DFT results

compound	symmetry	experiment	functional	volume [Å³/atom]
chalcopyrite CdGeP2	I-42d	volume = 22.15 Å³/atom (diffraction)	r²SCAN	22